DFT results

Crystal & Symmetry & System & Theory & Result & expt. \\
\hline
GaAlO$_{3}$ & R3c & neutral gallium antisite on the aluminum site, 40-atom host supercell & LDA & calculated largest energy gap near the Fermi level 4.167 eV; calculated HOMO-LUMO gap 4.167 eV & GaAlO3 (alloy, R-3c): band gap = 6.45 eV (film, XPS energy-loss onset) \\
molybdenum mononitride & P6$_{3}$/mmc & with -0.8% equibiaxial strain applied parallel to (0001) & optB86b-vdW & mean density of states in a window of roughly ±0.4 eV centred on E$_{F}$ 0.404 states/eV per atom & - \\